- ordered Mg0.25Cd0.375Zn0.375O (space group #6): DFT-HSE06 calculated widest gap near the Fermi level 2.046 eV, calculated gap between filled and empty levels 2.046 eV
- magnesium oxide (MgO), Ge substituting for Mg (GeMg), site fraction 1/27: PBE0 calculated widest gap near the Fermi level 4.605 eV, calculated gap between filled and empty levels 4.605 eV [lab value: undoped MgO (Fm-3m): band gap 7.8 eV (direct)]
- AgScSe2 (space group #113), neutral Ag vacancy (VAg), cell size N_atoms = 32: DFT-HSE06 calculated widest gap near the Fermi level 1.268 eV, calculated gap between filled and empty levels 0.000 eV
- TiSn2O4 (space group #135): DFT-HSE06 calculated widest gap near the Fermi level 2.059 eV, calculated gap between filled and empty levels 2.059 eV [lab value: band gap 1.5 eV (powder, surface photovoltage spectroscopy)]
- NiBa3O4 (space group #167): optB88-vdW (remark: doubtful) calculated widest gap near the Fermi level 1.089 eV
- HgGa2S2Se2 (space group P1), In substituting for Hg, 1 in 5: DFT-PBEsol calculated widest gap near the Fermi level 1.153 eV, calculated gap between filled and empty levels 0.000 eV
- RbO4Br (space group #62), neutral O vacancy (VO) (site 1 of 3), cell size N_atoms = 48: DFT-PBEsol calculated widest gap near the Fermi level 2.913 eV, calculated gap between filled and empty levels 2.913 eV
- AlGaS3 (space group #155), neutral Al interstitial (Al_i), cell size N_atoms = 70: DFT-r2SCAN calculated widest gap near the Fermi level 1.513 eV, calculated gap between filled and empty levels 0.000 eV